DFT results

[DFT-PBE] MgRuSn₄ [I4/mcm]: lattice constant a = 6.851 Å, lattice constant c = 11.39 Å [measured: a = 6.747, c = 11.181 Å (diffraction)]
[DFT (r2SCAN)] β-WSi₂ (0001), t_film = 6.6 Å: work function = 4.3 eV [measured: WSi2 (I4/mmm): work function 4.62 eV]
[DFT (LDA)] MnAu₄ [I4/m]: density of states within about 0.2 eV of the Fermi level = 0.304 states/eV per atom, spin polarisation near the Fermi level = -6.77 %, largest spin moment on one atom = 3.842 μB [measured: ordered moment 4.15 μB (for Mn, ordered alloy)]
[DFT-PBEsol] PbBr₂, two-dimensional crystal: electron affinity = 4.4 eV
[DFT (LDA)] BaCoNiAs₂ (100) [I-4m2], t_film = 4.0 Å (remark: doubtful: it includes the strain energy of another functional's geometry): surface energy = 1.1 J/m2
[DFT (LDA)] L11 NiCu: density of states within about 0.2 eV of the Fermi level = 0.836 states/eV per atom, mean Fermi velocity = 3.556 10⁵ m/s
[BLYP] CaCd₂As₂ (11-20) [P-3m1], t_film = 4.5 Å: ionization potential = 4.5 eV
[DFT-PBEsol] SiGeO4 [P21]: volume = 16 Å³/atom